{"formula": "Sc₃NiSi₃", "sg": "No. 12", "xc": "r2SCAN", "computed energy gap [eV]": 0.0}
{"formula": "indium sulphide", "sg": "No. 12", "xc": "HSE06", "computed energy gap [eV]": 1.4, "experiment": "In2S3 (I41/amd): band gap = 2.1 eV"}
{"formula": "CsPmMnBr₆", "sg": "No. 149", "xc": "HSE06", "remark": "4f levels left out", "computed energy gap [eV]": 4.7}
{"formula": "BaFeSi₄O₁₀", "sg": "No. 18", "xc": "HSE06", "computed energy gap [eV]": 4.1}
{"formula": "NbVCrMn", "sg": "No. 216", "xc": "r2SCAN", "computed energy gap [eV]": 0.0}
{"formula": "LiAgRuCl6", "sg": "P-31c", "xc": "r2SCAN", "computed energy gap [eV]": 0.2}
{"formula": "SrCaMnRuO6", "sg": "P21", "xc": "HSE06", "computed energy gap [eV]": 0.2}
{"formula": "C₃₂H₂₆CoF₆N₂O₆", "sg": "No. 2", "xc": "HSE06", "computed energy gap [eV]": 3.3}
{"formula": "AuIrS₂", "sg": "No. 15", "xc": "HSE06", "computed energy gap [eV]": 1.4}
{"formula": "ordered Cs₀.₅Li₀.₅RuO₄", "sg": "No. 12", "xc": "HSE06", "computed energy gap [eV]": 1.1}
{"formula": "magnesium germanium nitride", "sg": "No. 122", "xc": "HSE06", "computed energy gap [eV]": 4.0, "experiment": "MgGeN2 (Pna21): band gap = 4.28 eV (film, optical transmittance)"}
{"formula": "Fr₂AgInF₆", "sg": "No. 225", "xc": "HSE06", "computed energy gap [eV]": 4.1}
{"formula": "zinc hexathiohypodiphosphate", "sg": "No. 12", "xc": "GW (G0W0@r2SCAN)", "computed energy gap [eV]": 3.5, "experiment": "band gap = 3.3 eV (optical absorption)"}
{"formula": "K₂Bi(CO₃)(PO₄)", "sg": "No. 11", "xc": "HSE06", "computed energy gap [eV]": 5.3}
{"formula": "Mg₆Bi₂PN", "sg": "No. 225", "xc": "HSE06", "computed energy gap [eV]": 1.0}
{"formula": "EuPaN₂", "sg": "No. 166", "xc": "HSE06", "computed energy gap [eV]": 0.0}
{"formula": "Ba₂CaAl₂P₄", "sg": "No. 12", "xc": "HSE06", "computed energy gap [eV]": 1.0}
{"formula": "AgInHfS₄", "sg": "No. 74", "xc": "HSE06", "computed energy gap [eV]": 1.6}
{"formula": "antiperovskite Rb₃OBr", "xc": "r2SCAN+rVV10", "computed energy gap [eV]": 0.7}
{"formula": "BaMn₂P₂", "sg": "No. 139", "xc": "HSE06", "computed energy gap [eV]": 1.0}
{"formula": "ordered Ca₃Mg₀.₅Zn₀.₅", "sg": "No. 139", "xc": "r2SCAN", "computed energy gap [eV]": 0.0}
{"formula": "selenium monobromide", "sg": "No. 41", "xc": "r2SCAN+rVV10", "computed energy gap [eV]": 1.5}
{"formula": "Co₂Pd₉Pt", "sg": "No. 123", "xc": "HSE06", "computed energy gap [eV]": 0.0}
{"formula": "rock salt lead(II) selenide", "xc": "GW (G0W0@r2SCAN)", "computed energy gap [eV]": 0.9, "experiment": "band gap = 0.26 eV (halite, 298 K)"}
{"formula": "CsAmPS4", "sg": "P21/m", "xc": "HSE06", "computed energy gap [eV]": 1.4}
{"formula": "C₁₆H₁₂ClN₃S", "sg": "No. 2", "xc": "r2SCAN+rVV10", "computed energy gap [eV]": 2.2}
{"formula": "CeAuPb", "sg": "No. 194", "xc": "r2SCAN", "computed energy gap [eV]": 0.0}
{"formula": "LaYSb2", "sg": "R-3m", "xc": "HSE06", "computed energy gap [eV]": 0.0}
{"formula": "Np₂ZrS₆", "sg": "No. 12", "xc": "HSE06", "computed energy gap [eV]": 1.8}
{"formula": "CeYbSe₃", "sg": "No. 63", "xc": "HSE06", "computed energy gap [eV]": 0.8}
{"formula": "PbIn₂UCl₈", "sg": "No. 10", "xc": "HSE06", "computed energy gap [eV]": 2.3}
{"formula": "Ag₂V₂O₇", "sg": "No. 15", "xc": "HSE06", "computed energy gap [eV]": 1.9}